Computed values

At the DFT-PBEsol level, Li2TaNbO6 (P4/mmm) shows a formation energy per atom of -2.55 eV atom⁻¹. Experimentally, GaSe (P63/mmc) has a volume of 24.24 Å³/atom (diffraction). According to r2SCAN+D3(BJ), beta-GaSe has a volume per atom of 24.5 A^3/atom.